First-principles data

Q: What does SCAN give for Pb3Bi(PO4)3 [Cc]?
A: The ΔEf is -2.0 eV per atom.

Experiment gives Rh2O3 (III, Pbca) a band gap of 1.2 eV.
Q: What does PBE0 give for corundum-type dirhodium trioxide (on the r2SCAN structure)?
A: The calculated minimum direct band gap is 3.48 eV.

When B6P (R-3m) is measured, the Debye temperature is 1160 K (boron carbide type, from elastic constants, sound velocities).
Q: What does optB88-vdW give for boron subphosphide [R-3m]?
A: The longitudinal sound speed cl is 13.2 km/s, the transverse sound velocity is 8.60 km/s and the Debye temperature is 1361 K.

Task: estimate the HSEsol result for filled skutterudite PrFe4P12.
Answer: isotropic shear modulus 140 GPa, E (polycrystalline average) 334 GPa, orientation-averaged Poisson's ratio 0.196, C11 382 GPa, C12 84.0 GPa and C13 84.0 GPa

As measured, CdCl2 (R-3m) has a formation enthalpy of -389 kJ/mol, or -1.34 eV/atom (C19, 298 K).
Q: What does PBE0 give for cadmium dichloride [R-3m]?
A: The ΔEf is -1.3 eV per atom.

In experiments on Sc2Co (I4/mcm), the volume is 19.04 Å³/atom (diffraction).
Task: estimate the hybrid DFT (HSE06) result for Sc2Co [I4/mcm].
Answer: volume per atom 20 A^3/atom

Q: What does r²SCAN+D3 give for tetragonal spinel lithium zinc niobate [P4_322] (remark: of the electrons alone, at long wavelengths)?
A: The index of refraction (n) is 2.06 and the birefringence Δn is 0.0431.

As measured, HfZn2 (Fd-3m) has a volume of 16.34 Å³/atom (diffraction).
Task: estimate the vdW-DF3-opt2 result for C15 HfZn2.
Answer: volume per atom 16 A^3/atom

When CsTmCdTe3 (Cmcm) is measured, the band gap is 2.01 eV (orthorhombic).
Task: estimate the PBE0 result for CsTmCdTe3 [Cmcm] (remark: 4f levels left out).
Answer: calculated electronic band gap 2.9 eV

Q: What does hybrid DFT (HSE06) give for Cs2Sb [Pnma]?
A: The ΔEf is -0.5 eV per atom.

When SnSe (Pnma) is measured, the formation enthalpy is -91 kJ/mol (298 K, thermochemical tables).
Task: estimate the PBE0 result for orthorhombic stannous selenide [Pnma].
Answer: ΔEf -0.4 eV per atom

Q: What does HSE06, corrected for spin-orbit coupling give for calcium tantalum oxynitride [Pmc2_1]?
A: The ΔEf is -2.5 eV per atom.